Simulation summary

In experiments on BP (F-43m), the shear modulus is 157 GPa (polycrystal, derived from nanoindentation modulus and X-ray bulk modulus) and the Young's modulus is 324 GPa. According to DFT (PBE), wurtzite boron monophosphide (P63mc, #186) has a Hill shear modulus of 164.2 GPa, an E_Hill of 367.9 GPa, an elastic constant C11 of 403.6 GPa, an elastic constant C12 of 55.09 GPa and an elastic constant C13 of 21.04 GPa.